{"compound": "Nb3AsP2", "space_group": "Cm", "system": "+3% biaxial strain in the (001) plane", "method": "PET-MAD-S 1.6 (machine-learned potential)", "volume per atom [Å^3/atom]": 17.1}
{"compound": "GaSbP2", "space_group": "P-4m2", "method": "GGA-PBEsol", "volume per atom [Å^3/atom]": 24.2}
{"compound": "In3GaTe2Se2", "space_group": "F222", "system": "-2% uniaxial strain along [001]", "method": "PET-MAD-S 1.6 (machine-learned potential)", "volume per atom [Å^3/atom]": 29.5}
{"compound": "GeBiSbTe4", "space_group": "No. 119", "method": "GGA-PBEsol", "volume per atom [Å^3/atom]": 31.5}
{"compound": "AgYO2", "space_group": "P63/mmc", "method": "GGA-PBEsol", "volume per atom [Å^3/atom]": 16.1}
{"compound": "scandium tantalate (ScTaO4)", "space_group": "No. 115", "system": "pressure: 4 GPa", "method": "LDA", "volume per atom [Å^3/atom]": 10.0}
{"compound": "RuNiGe4", "space_group": "R-3m", "system": "-1% biaxial strain in the (10-10) plane", "method": "PET-OMAD-S (machine-learned potential)", "volume per atom [Å^3/atom]": 15.7}
{"compound": "ordered LiIn0.5Al0.5", "space_group": "No. 225", "method": "GGA-PBEsol", "volume per atom [Å^3/atom]": 16.8}
{"compound": "NiCu2", "space_group": "No. 225", "method": "RPBE", "volume per atom [Å^3/atom]": 14.3}
{"compound": "ScGe2SbTe5", "space_group": "P3m1", "method": "LDA", "volume per atom [Å^3/atom]": 27.8}
{"compound": "NaBaNbBiO6", "space_group": "F-43m", "system": "at 16 GPa", "method": "CHGNet 0.3.0 (machine-learned potential)", "volume per atom [Å^3/atom]": 13.8}
{"compound": "zinc tin arsenide (ZnSnAs2)", "space_group": "No. 115", "expt.": "ZnSnAs2 (I-42d): volume = 25.04 Å³/atom (diffraction)", "method": "GGA-PBE", "volume per atom [Å^3/atom]": 26.2}
{"compound": "CuAu-ordered Ga0.5Al0.5As", "method": "GFN1-xTB (tight binding)", "volume per atom [Å^3/atom]": 22.8}
{"compound": "rocksalt yttrium phosphide", "space_group": "No. 225", "expt.": "volume = 22.69 Å³/atom (diffraction)", "method": "GGA-PBE", "volume per atom [Å^3/atom]": 22.8}
{"compound": "ordered GeS0.5Se1.5", "space_group": "No. 5", "method": "PET-OMat-S (machine-learned potential)", "volume per atom [Å^3/atom]": 28.9}
{"compound": "CuMnO2", "space_group": "No. 2", "system": "pressure: 2.5 GPa", "expt.": "CuMnO2 (C2/m) at ambient pressure: volume = 11.38 Å³/atom (diffraction)", "method": "PET-OMat-S (machine-learned potential)", "volume per atom [Å^3/atom]": 11.8}
{"compound": "ordered WSe1.25Te0.75", "space_group": "No. 8", "method": "PBE+D3(BJ)", "volume per atom [Å^3/atom]": 21.5}
{"compound": "B2 nickel monoaluminide", "space_group": "No. 221", "system": "biaxially strained by -1% in the (110) plane", "expt.": "unstrained NiAl (Pm-3m): volume = 11.96 Å³/atom (diffraction)", "method": "MS2", "volume per atom [Å^3/atom]": 11.5}
{"compound": "Sr2HfRuO6", "space_group": "No. 127", "system": "biaxially strained by -1% in the (001) plane", "method": "PET-MAD-S 1.6 (machine-learned potential)", "volume per atom [Å^3/atom]": 12.6}
{"compound": "ordered W0.875Mo0.125", "space_group": "No. 115", "system": "uniaxial strain ∥ [110]: -1.5%", "method": "GGA-PBEsol", "volume per atom [Å^3/atom]": 15.8}
{"compound": "KVSO6", "space_group": "No. 19", "method": "PET-OMAD-S (machine-learned potential)", "volume per atom [Å^3/atom]": 14.2}
{"compound": "CdSiNSb", "space_group": "No. 156", "system": "pressure: 1.5 GPa", "method": "LDA", "volume per atom [Å^3/atom]": 19.9}
{"compound": "Ta3AlC2 MAX phase", "expt.": "volume = 13.32 Å³/atom (293 K, diffraction)", "method": "PET-MAD-S 1.6 (machine-learned potential)", "volume per atom [Å^3/atom]": 13.2}
{"compound": "cubic lanthanum aluminate", "expt.": "volume = 11.11 Å³/atom (diffraction)", "method": "revPBE+D3(BJ)", "volume per atom [Å^3/atom]": 10.8}
{"compound": "wurtzite cadmium sulfide", "space_group": "No. 186", "system": "biaxially strained by -2.4% in the (0001) plane", "expt.": "unstrained CdS (P63mc): volume = 25.12 Å³/atom (diffraction)", "method": "LDA", "volume per atom [Å^3/atom]": 23.8}
{"compound": "HfZrTi2O8", "space_group": "No. 82", "method": "LDA", "volume per atom [Å^3/atom]": 10.3}
{"compound": "Ge2Sc2Te5", "space_group": "No. 164", "system": "P-3m1-type order, 29% pairs of dissimilar atoms", "method": "rev-vdW-DF2", "volume per atom [Å^3/atom]": 28.5}
{"compound": "lithium disilicate (Li2Si2O5)", "space_group": "No. 37", "expt.": "volume = 11.23 Å³/atom (293 K, diffraction)", "method": "PET-MAD-S 1.6 (machine-learned potential)", "volume per atom [Å^3/atom]": 11.2}
{"compound": "ZnGaAlO4", "space_group": "Imma", "system": "+3% biaxial strain in the (100) plane", "method": "PET-OMat-S+D3(BJ) (machine-learned potential)", "volume per atom [Å^3/atom]": 10.5}
{"compound": "δ-AuSn", "space_group": "No. 194", "system": "pressure: 2 GPa", "expt.": "AuSn (P63/mmc) at ambient pressure: volume = 22.35 Å³/atom (diffraction)", "method": "MACE-MPA-0 (machine-learned potential)", "volume per atom [Å^3/atom]": 23.3}
{"compound": "hexagonal gallium phosphide", "system": "uniaxial strain ∥ [11-20]: -1.2%", "expt.": "unstrained GaP (F-43m): volume = 20.24 Å³/atom (diffraction)", "method": "PET-OMAD-S (machine-learned potential)", "volume per atom [Å^3/atom]": 20.0}
{"compound": "germanium nitride (Ge3N4)", "space_group": "No. 220", "method": "GGA-PBEsol", "volume per atom [Å^3/atom]": 11.3}